First-principles data

Within HSE06+D3, ZnGa2SiSb4 [P-42m, No. 111] is found to have a calculated band gap of 0.32 eV. Within HSE06, SrGeF6 [R-3m] is found to have a calculated least direct gap of 8.33 eV and a density of 4.47 g/cm³. NaNb(BO3)2 [R-3c, No. 167] was studied in r2SCAN, where its formation energy equals -2.64 eV per atom. Within r2SCAN, CeSc3Al4 [R-3m] is found to have a calculated band gap of 0.00 eV. Within PBE, CsNpO4 [P4/mmm, No. 123] is found to have a density of 6.04 g/cm³, an energy above competing phases of -82 meV/atom and a cohesive energy of 5.52 eV/atom. CsVOF3 [Pbam] was studied in r2SCAN+U, where its volume equals 17.2 Å³ per atom. Experimentally, CsVOF3 (Pbam) has a volume of 17.16 Å³/atom (150 K, diffraction). Within HSE06, Na2CoO3 [C2/m] is found to have a volume of 10.0 Å³ per atom. SrRuOF4 [C2/c, No. 15] was studied in r2SCAN, where its spin polarisation of a current along its best direction equals 0.0 %, its largest altermagnetic splitting equals 0.00 eV, its mean altermagnetic splitting equals 0.000 eV and its lead of the best altermagnetic order over the best other equals -0.4 meV per magnetic atom.